Calculated properties

Crystal	Space group	System	experimental value	Method	Remark	Result
Ca$_3$ZnAg$_2$	#123	-	-	DFT (PBEsol)	without LO-TO splitting	ω$_{max}$(Γ) 170 1/cm
BaSr$_3$Co$_2$Pd$_2$N$_2$	#69	ε$_{biax}$ = +1% in the (010) plane	-	r2SCAN meta-GGA	-	longest Ba–X distance (X = first-shell neighbor) 2.852 Å; strain perpendicular to the (010) plane -0.543 %
Sc3GaO	Pm-3m	-	-	r2SCAN meta-GGA	-	mean density of states in a window of roughly ±0.2 eV centred on E$_F$ 0.590 states/eV per atom; polarization-averaged intraband plasma energy 3.641 eV; directionally averaged resistivity–mean free path product 14.26 10⁻¹⁶ Ω m²
Ag$_2$CdPbS$_2$Se$_2$	#42	-	-	optB88-vdW	-	formation energy -0.3 eV atom⁻¹
MnFeGa$_2$	#123	-	-	HISS	doubtful: it relaxed to a cell whose proportions differ from the given one's by over 8%	theoretical band gap E$_g$ 0.0 eV
NaLiSO$_4$	#82	fixed NaLiSeO$_4$ cell	unstrained NaLiSO4 (P31c): refractive index = 1.491 (powder, at 589 nm, in the basal plane, grain immersion in white light)	HSE06+BSE	-	lowest direct exciton binding energy 1.959 eV; 589 nm refractive index with excitonic contributions included 1.513
Al$_4$PAs$_3$	#115	ε$_{biax}$ = +1% in the (001) plane	-	GFN1-xTB (tight binding)	-	cell volume per atom 22 Å3/atom
Sb$_2$Te$_3$	#43	-	Sb2Te3 (layered quintuple-layer structure, R-3m): band gap = 0.2 eV (scanning tunneling spectroscopy)	HSE06 hybrid DFT	-	theoretical band gap E$_g$ 0.5 eV
Ti2AgAl3	Cmmm	-	-	PET-OMat-S (machine-learned potential)	-	cell volume per atom 16 Å3/atom
LaGaSe$_2$	#31	-	-	DFT (PBEsol)	-	K$_0$ 63 GPa
Sc5FeSe6	P-31m	-	-	r2SCAN meta-GGA	not the ground state	polycrystalline shear wave velocity 2.808 km s⁻¹; Θ$_D$ (elastic) 341.0 K
Nb$_4$Cr	#87	-	-	HSEsol	-	cell volume per atom 16 Å3/atom
LiPd$_2$Sn	#225	-	volume = 15.36 Å³/atom (diffraction)	DFT-LDA	-	cell volume per atom 15 Å3/atom
Zn$_2$SnGeP$_4$	#82	-	-	r2SCAN meta-GGA	without LO-TO splitting	ω$_{max}$(Γ) 375 1/cm
In2Ga2As3P	C2	-	-	DFT (PBEsol)	-	formation energy -0.3 eV atom⁻¹
InGa$_5$Bi$_6$	#156	-	-	r2SCAN meta-GGA	-	cell volume per atom 33 Å3/atom
AuIn	#221	-	-	WC	-	mean density of states in a window of roughly ±0.2 eV centred on E$_F$ 0.419 states/eV per atom; avg. Fermi velocity v$_F$ 11.18 10⁵ m/s
CaPd$_2$GeSi	#107	-	-	DFT (PBEsol)	without LO-TO splitting	ω$_{max}$(Γ) 339 1/cm
ScV3O6	R3	-	-	PBEsol+SOC	-	net magnetic moment μ 0.6 Bohr magnetons per atom
CsAuTe2Se	C2/c	-	-	r2SCAN+D4+SOC	-	formation energy -0.5 eV atom⁻¹
ScPbIO$_6$	#149	-	-	HISS	without LO-TO splitting	ω$_{max}$(Γ) 762 1/cm
MgSnHg$_2$S$_4$	#8	-	-	DFT (PBEsol)	-	density 6.045 g/cm³; ⟨d$_{NN}$⟩ 2.519 Å; a 14.91 Å; b 4.028 Å; c lattice constant 6.846 Å; angle β between the conventional lattice vectors a and c 116.0 deg
monoclinic CaC$_2$-III	-	-	-	HSE06 hybrid DFT	-	theoretical lowest direct bandgap 4.137 eV
HgZn3Se4	P-43m	on the lattice of HgZn3S4	-	B3LYP+SOC	without LO-TO splitting	ω$_{max}$(Γ) 252 1/cm
In$_3$AlAsSb$_3$	#8	-	-	PET-OMAD-S+D3(BJ) (machine-learned potential)	-	formation energy 0.0 eV atom⁻¹
Mg$_3$Ca	#194	fixed Mg$_3$Y cell	-	DFT (PBEsol)	-	mean density of states in a window of roughly ±0.2 eV centred on E$_F$ 0.631 states/eV per atom
TiNi$_4$Cu	#216	-	-	DFT (PBEsol)	-	cell volume per atom 11 Å3/atom
Ni4Au	C2/m	-	-	PBEsol+DMFT	-	largest long-lived d-shell local moment in the paramagnetic state 0.415 μB; largest instantaneous d-shell moment m$_{inst}$ 1.042 μB; quasiparticle mass enhancement 2.740
K2MgC2O6	R-3m	-	-	DFT-LDA	doubtful: it includes the strain energy of another functional's geometry	formation energy -2.2 eV atom⁻¹
Be$_3$HgTe$_4$	#215	ε$_{biax}$ = +3% in the (110) plane	-	DFT (PBEsol)	doubtful	ε(0) 12
Rb$_2$K$_3$AgO$_2$Te	#25	ε$_{biax}$ = +1% in the (100) plane	-	DFT (PBEsol)	-	theoretical lowest direct bandgap 1.481 eV
PbSi$_5$C$_6$	#21	-	-	GFN1-xTB (tight binding)	-	m$_h$* (harmonic average over directions) 0.815 m0; Hill-averaged shear modulus G$_H$ 119.8 GPa; polycrystalline Young's modulus (Hill) 296.6 GPa; VRH Poisson's ratio 0.238; isotropic aggregate V$_P$ 8.491 km s⁻¹